PET-OMat-S (machine-learned potential) gives Ge2 Nb1 Si6 Ti2 Zr1 [C2] (remark: without LO-TO splitting) a highest optical phonon frequency at Γ of 381 cm-1.
MACE-MPA-0 (machine-learned potential) gives Hf1 O8 Si1 Zr2 [Cmmm] (remark: without LO-TO splitting) a highest optical phonon frequency at Γ of 779 cm-1.
PET-OMat-S (machine-learned potential) gives Hf1 Ni4 Sn1 [F-43m] (remark: without LO-TO splitting) a highest optical phonon frequency at Γ of 350 cm-1.
DFT (LDA) predicts that β-GaSe (-2.25% isotropic strain within the (0001) plane) (remark: without LO-TO splitting) has a highest optical phonon frequency at Γ of 321 cm-1. Experimentally, unstrained GaSe (hexagonal layered (beta), P63/mmc) has a highest zone-centre phonon of 306.4 cm⁻¹ (single crystal, Raman scattering).
PET-OMat-S (machine-learned potential) predicts that Fe2 Pd1 [Immm] (remark: doubtful: it relaxed to a cell whose proportions differ from the given one's by over 8%; without LO-TO splitting) has a highest optical phonon frequency at Γ of 257 cm-1.
DFT (PBE) gives wurtzite ZnSe [P6_3mc] (remark: without LO-TO splitting) a highest optical phonon frequency at Γ of 203 cm-1. In the lab, ZnSe (zincblende, F-43m) shows a highest zone-centre phonon of 207 cm⁻¹ (Raman scattering).
SevenNet-l3i5 (machine-learned potential) gives ordered Si0.5Ge0.5 [R-3m] (+2% isotropic strain within the (0001) plane) (remark: without LO-TO splitting) a highest optical phonon frequency at Γ of 440 cm-1. Experiment gives Si0.5Ge0.5 (diamond-type random alloy, Fd-3m) a highest zone-centre phonon of 490 cm⁻¹ (film, 300 K, Raman scattering).
DFT (LDA) predicts that ordered AlAs0.5Sb0.5 [R3m] (remark: without LO-TO splitting) has a highest optical phonon frequency at Γ of 362 cm-1.
PET-MAD-S 1.6 (machine-learned potential) predicts that Au1 Bi1 Sn2 [P-3m1] (remark: without LO-TO splitting) has a highest optical phonon frequency at Γ of 130 cm-1.
SevenNet-l3i5 (machine-learned potential) gives MoP [P-6m2] (+1% biaxial strain in the (10-10) plane) (remark: without LO-TO splitting) a highest optical phonon frequency at Γ of 365 cm-1. As measured, unstrained MoP (P-6m2) has a highest zone-centre phonon of 409 cm⁻¹ (single crystal, Raman at room temperature).
DFT (PBE) gives a 2D form of Pt1 Se2 (remark: without LO-TO splitting) a highest optical phonon frequency at Γ of 223 cm-1.
DFT (PBE) predicts that hcp Y [P63/mmc] (remark: without LO-TO splitting) has a highest optical phonon frequency at Γ of 152 cm-1.